{"compound": "In3PAsSb", "space_group": "Cm", "system": "+0.75% biaxial strain in the (001) plane", "method": "PET-MAD-S 1.6 (machine-learned potential)", "E_strained − E_unstrained [meV atom⁻¹]": 0.872, "mean in-plane stress σ_∥ (positive = tensile) [GPa]": 0.612}
{"compound": "double perovskite barium yttrium niobate", "system": "-2% equibiaxial strain in (111)", "method": "rev-vdW-DF2", "volume per atom [Å^3/atom]": 15, "measured": "unstrained Ba2YNbO6 (Fm-3m): volume = 14.99 Å³/atom (diffraction)"}